Simulation summary

We ran revPBE0 on rhombohedral ordered W0.5Mo0.5O3 [R3m] and found that its calculated E_g^dir is 4.391 eV, its Hill shear modulus is 19.89 GPa, its Young's modulus (Voigt–Reuss–Hill average) is 56.56 GPa, its elastic stiffness coefficient c11 is 188.7 GPa, its elastic stiffness coefficient c12 is 100.4 GPa and its elastic stiffness coefficient c13 is 79.29 GPa. We ran DFT (PBEsol) on cubic Hf3Te [Pm-3m] and found that its V/N is 20.7 Å^3/atom. When Pb2Be2SSe3 [P3m1] is calculated with DFT (r2SCAN) (remark: without LO-TO splitting), the maximum zone-center phonon frequency (no LO-TO splitting) is 448 cm^-1. We ran MACE-MPA-0 (machine-learned potential) on tetragonal ordered Sn0.5Ge1.5Pb3 [I-4m2] and found that its ΔH_f is 0.25 eV atom⁻¹. When monoclinic Zr2Y4C5N [Cm] is calculated with PET-OMat-S (machine-learned potential), the bulk modulus B_0 is 153 GPa. We ran hybrid DFT (HSE06) on hexagonal ordered Cd0.5Mg0.5O [P63/mmc] and found that its calculated E_g^dir is 0.619 eV and its orientationally averaged effective hole mass (harmonic average) is 1.338 m0. We ran rev-vdW-DF2 on orthorhombic carbon disulfide [Cmce] (at 3 GPa) (remark: without LO-TO splitting) and found that its maximum zone-center phonon frequency (no LO-TO splitting) is 1519 cm^-1. Experimentally, CS2 (Cmce) at ambient pressure has a highest zone-centre phonon of 1530 cm⁻¹ (ATR infrared). When trigonal CaSr2O3 [P-3m1] (+0.5% biaxial strain in the (0001) plane) is calculated with M06, the calculated E_g^dir is 5.804 eV. We ran AM05 on rhombohedral IrMo3Zr2 [R-3m] and found that its average DOS within approximately ±0.2 eV of the Fermi level is 0.756 states/eV per atom. When alpha-MoCl3 [C2/m] is calculated with BEEF-vdW, the largest local spin magnetic moment μ_spin is 1.752 μB. We ran DFT (r2SCAN) on rhombohedral ordered Sr0.5Ca0.5Br [R-3m] and found that its V/N is 40.4 Å^3/atom. When rhombohedral CaGe2Br6 [R-3m] is calculated with rVV10, the calculated band gap is 2.09 eV.